DFT results

Calculations on BiNp2N2 [I4/mmm] with r²SCAN yield a net magnetization of 1.2 μ_B/atom.
With r²SCANh, we obtain for C15 CePt<sub>2</sub> (remark: in its own antiferromagnetic order) a net magnetization of 0.0 μ_B/atom.
With r²SCAN, we obtain for YbMnIrGe<sub>2</sub> [No. 119] a net magnetization of 0.0 μ_B/atom.
Calculations on Sc5ZrC4 [C2/m] with r²SCAN yield a net magnetization of 0.0 μ_B/atom.
With r²SCAN+D4, we obtain for honeycomb Li<sub>2</sub>IrO<sub>3</sub> a net magnetization of 0.0 μ_B/atom.
With r²SCAN, we obtain for Y<sub>4</sub>C<sub>2</sub>Bi [No. 63] a net magnetization of 0.0 μ_B/atom.
With r²SCAN+rVV10, we obtain for Ba6RhSe2I3 [C2/m] a net magnetization of 0.0 μ_B/atom.
With r²SCAN, we obtain for VCrPd<sub>4</sub> [No. 123] a net magnetization of 0.0 μ_B/atom.
With r²SCAN, we obtain for LaTaN<sub>3</sub> [No. 12] a net magnetization of 0.0 μ_B/atom.
With r²SCAN+rVV10, we obtain for Ba<sub>2</sub>PtAl [No. 160] a net magnetization of 0.0 μ_B/atom.
With r²SCAN+rVV10, we obtain for Ba<sub>6</sub>GeP<sub>2</sub> [No. 12] a net magnetization of 0.0 μ_B/atom.
When CuFeO2 (R-3m) is measured, the saturation moment per atom is 1.25 μB (delafossite, rhombohedral, powder, in a saturating field, 8 K, pulsed-field magnetization). Calculations on rhombohedral CuFeO<sub>2</sub> with PBE0 (remark: in its own antiferromagnetic order) yield a net magnetization of 0.0 μ_B/atom.
With GGA-PBE, we obtain for pyrochlore Cd<sub>2</sub>Re<sub>2</sub>O<sub>7</sub> a net magnetization of 0.0 μ_B/atom.
With r²SCAN+rVV10, we obtain for Y<sub>4</sub>PtAuSe<sub>2</sub> [No. 10] a net magnetization of 0.0 μ_B/atom.
With r²SCAN, we obtain for Fe<sub>3</sub>CoPd<sub>12</sub> [No. 123] a net magnetization of 1.0 μ_B/atom.
Calculations on La20Fe8C12Te7 [Fm-3m] with r²SCAN yield a net magnetization of 0.0 μ_B/atom.